tetragonal Ca5Mn4O9 in I4/mmm; r²SCAN+U; volume 12.5 Å³/atom
tetragonal U2Fe2Sn in P4/mbm; DFT (r2SCAN); volume 19.1 Å³/atom; vs experimental value: volume = 18.34 Å³/atom (diffraction)
hexagonal CsGdS2 in P6_3/mmc; DFT (PBE); volume 30.1 Å³/atom; vs experimental value: volume = 29.35 Å³/atom (293 K, diffraction)
Ta3Nb3Sn2 in R32; DFT (PBE); volume 18.8 Å³/atom
monoclinic LiCo(SO4)2 in C2/m; PBE+U; volume 12.0 Å³/atom
vacancy-ordered double perovskite rubidium hexachlorostannate in Fm-3m; DFT (PBE); volume 31.7 Å³/atom; vs experimental value: volume = 28.94 Å³/atom (diffraction)
orthorhombic TaNiBe in Imma; DFT (r2SCAN); volume 12.0 Å³/atom
monoclinic BaSiB2O6 in P2_1/c; DFT (r2SCAN); volume 11.4 Å³/atom
orthorhombic dichromium boride; DFT (r2SCAN); volume 9.3 Å³/atom; vs experimental value: Cr2B (I4/mcm): volume = 9.67 Å³/atom (diffraction)
PaRu2Al in Fm-3m; DFT (r2SCAN); volume 17.2 Å³/atom
triclinic Al4O3(AsO4)2 in P-1; DFT (PBE); volume 10.3 Å³/atom
Ta2Nb3VN3 in Cm; DFT (PBEsol); volume 12.7 Å³/atom